Zr10NbW (P-1, No. 2) by OFR2 -> electronic density of states near the Fermi level (within about 0.4 eV) 1.412 states/eV per atom
VPO5 (P42/mbc), -1% uniaxial strain along [001] by r²SCAN+D3(BJ) -> electron effective mass m* 2.85 mₑ
BaLa2N2 (I4/mmm, No. 139) by PET-MAD-S 1.6 (machine-learned potential) -> formation enthalpy -1.06 eV atom⁻¹
aluminum diboride (P6/mmm, No. 191), under uniaxial strain of +2% in the [11-20] direction by HSE12s -> calculated band gap Eg 0.00 eV
Na2AlH5 (P4/mmm), +2.4% biaxial strain in the (110) plane by EV93 -> harmonic average of the effective mass of holes over crystal directions 1.138 mₑ, median energy of optical transitions 7.531 eV
MnFe4Al3 (P4/mmm, No. 123) by DFT-LDA (remark: doubtful) -> net magnetic moment μ 0.09 μB per atom
ZnNi5 (Cmmm), on the lattice of MgNi5 by optPBE-vdW -> net magnetic moment μ 0.31 μB per atom
In3B2As5 (Imm2, No. 44) by PET-OMAD-S (machine-learned potential) -> formation enthalpy 0.07 eV atom⁻¹
Nb7Sn (I4/mmm), +1.2% biaxial strain in the (110) plane by HSE06 hybrid DFT -> electronic density of states near the Fermi level (within about 0.2 eV) 0.967 states/eV per atom
PbHgZn2Te4 (P3m1, No. 156) by HSE06 hybrid DFT -> calculated direct band gap 1.653 eV, median energy of optical transitions 4.489 eV
zinc metasilicate (Ibam, No. 72), under uniaxial strain of -2% in the [001] direction by r2SCAN meta-GGA -> energy difference ΔE with respect to the unstrained lattice 3.301 meV/atom, axial stress under uniaxial loading (tensile positive) -3.743 GPa
TaMn4Mo5 (P4/mmm, No. 123) by DFT (PBEsol) -> V/N 13.8 Å³ per atom
InGa2AuP4 (P-42m, No. 111) by GFN1-xTB (tight binding) -> elastic constant C44 29.11 GPa, νH 0.378, polycrystalline P-wave velocity 4.367 km s⁻¹, polycrystalline shear wave velocity 1.934 km s⁻¹, Debye temperature ΘD from the average sound velocity 228.2 K
MgHg2Zn3Te6 (P3m1, No. 156) by r2SCAN meta-GGA -> calculated direct band gap 0.723 eV
Nb4SSe6Te (Cm, No. 8) by rev-vdW-DF2 -> formation enthalpy -0.85 eV atom⁻¹
MgTaRuCu (P42/mmc, No. 131) by r2SCAN meta-GGA -> V/N 15.0 Å³ per atom
FePdMn2N (P4/mmm, No. 123) by r2SCAN meta-GGA -> net magnetic moment μ 2.11 μB per atom
NiPtSe2 (Pnnm, No. 58) by vdW-DF2 -> electronic density of states near the Fermi level (within about 0.2 eV) 0.608 states/eV per atom
WTaCo8Al2 (P3m1) by HISS -> net magnetic moment μ 1.13 μB per atom
KCoC4O4 (I-4, No. 82) by BEEF-vdW (remark: doubtful) -> electron effective mass m* 4.27 mₑ
BSiAsN4 (R3, No. 146) by N12 -> harmonic average of the effective mass of holes over crystal directions 1.361 mₑ
LaIr2Al2 (I4/mmm, No. 139) by SevenNet-l3i5 (machine-learned potential) -> elastic constant C44 43.16 GPa, νH 0.362, polycrystalline P-wave velocity 4.064 km s⁻¹, polycrystalline shear wave velocity 1.890 km s⁻¹, Debye temperature ΘD from the average sound velocity 236.6 K
Hg2SnS2Te (I4/mmm, No. 139), under an applied pressure of 3 GPa by r2SCAN meta-GGA -> a 4.187 angstrom, cell parameter along the c axis 16.33 angstrom, volumetric mass density 8.256 g/cm3, mean distance to the closest neighbouring atom 2.643 angstrom, distance from tin to the closest atom in its first coordination shell 2.723 angstrom, largest Sn–ligand distance in the first coordination shell 2.960 angstrom
CoNi3GeSi3 (R3, No. 146) by HSE06 hybrid DFT -> electronic density of states near the Fermi level (within about 0.2 eV) 0.186 states/eV per atom
Ti3Pt3Ge2Si (Imm2, No. 44), +1.6% isotropic strain within the (001) plane by r2SCAN meta-GGA -> largest Pt–ligand distance in the first coordination shell 2.627 angstrom, strain along the (001) plane normal -1.838 %
Ag6SbPS6 (R3, No. 146) by rSCAN -> calculated direct band gap 1.866 eV
Sb2Se2Te (R3m, No. 160), shear strain of +2.25% between the [11-20] and [1-100] directions by B1WC -> calculated band gap Eg 0.80 eV
B2 TiAu (Pm-3m, No. 221) by DFT-LDA (remark: doubtful) -> V/N 16.2 Å³ per atom [expt.: volume 17.23 Å³/atom (diffraction)]
Ba2In (P-62m, No. 189) by PET-OMAD-S (machine-learned potential) -> lowest zone-centre optic mode frequency (negative when imaginary) 39.90 cm⁻¹
La6Sn3O2 (I4/mmm), +1.6% biaxial strain in the (001) plane by r2SCAN meta-GGA -> strain along the (001) plane normal -1.020 %
Os2Rh5Cu (I4/mmm) by DFT (PBEsol) -> volumetric mass density 14.83 g/cm3, mean distance to the closest neighbouring atom 2.664 angstrom, a 5.348 angstrom, cell parameter along the c axis 7.506 angstrom, mean distance d_avg of the 12 nearest atoms from the Os site 2.667 angstrom
B2 IrAl (Pm-3m, No. 221), under uniaxial strain of +1.5% in the [001] direction by HSE06 hybrid DFT -> V/N 13.3 Å³ per atom